Calculated properties

crystal & space group & theory & volume [Å³ per atom] & measured \\
\hline
AgCuAl2O4 & P-6m2 & r2SCAN meta-GGA & 10.5 & - \\
Th3B2N3 & Cmmm & r2SCAN meta-GGA & 14.5 & - \\
ScHf3N4 & Pm-3m & DFT (PBEsol) & 11.3 & - \\
Cd(C5H3O2N2)(N3) & P21/c & r2SCAN meta-GGA & 12.2 & volume 11.88 Å³/atom (293 K, diffraction) \\
Zr3Rh5 & Cmcm & r2SCAN meta-GGA & 16.4 & - \\
D03 Ta3W & - & revTPSS & 17.0 & - \\
AcHf2N3 & P63/mmc & r2SCAN meta-GGA & 14.1 & - \\
Ba4ZrN4 & P-1 & r2SCAN+rVV10 & 22.2 & - \\
Pd5TlAs & P4/mmm & r2SCAN meta-GGA & 16.5 & - \\
CsC2N5 & C2/c & r2SCAN meta-GGA & 17.3 & - \\
Mg3ZnTe4 & I-42m & r2SCAN meta-GGA & 32.5 & - \\
zinc polonide & F-43m & B3LYP & 33.8 & volume 31.39 Å³/atom (diffraction) \\
Cs3ScSe3 & P21/c & r2SCAN meta-GGA & 41.0 & - \\
ZnIn2SnN4 & Pmn21 & r2SCAN meta-GGA & 14.5 & - \\
Mn4Fe3Al & Pmmm & r2SCAN meta-GGA & 12.9 & - \\
CeSn3O8 & Immm & HSE06 hybrid DFT & 12.9 & - \\
VMnCoGa & F-43m & r2SCAN meta-GGA & 12.3 & - \\
BaGa2I6 & R3 & r2SCAN+rVV10 & 43.4 & - \\
CdAlCl4 & P-1 & r2SCAN+rVV10 & 26.7 & - \\
Ti3Fe5P4 & Pm & r2SCAN meta-GGA & 12.2 & - \\
Sr2RuNbO6 & I4/m & r2SCAN meta-GGA & 12.6 & - \\
LiYNi2Ge2 & P-3m1 & r2SCAN meta-GGA & 15.5 & - \\
triclinic potassium gadolinium molybdate & - & r2SCAN+U & 14.4 & KGdMo2O8 (Pbcn): volume 15.51 Å³/atom (293 K, diffraction) \\
YMn15Ni16 & Fm-3m & r2SCAN meta-GGA & 12.9 & - \\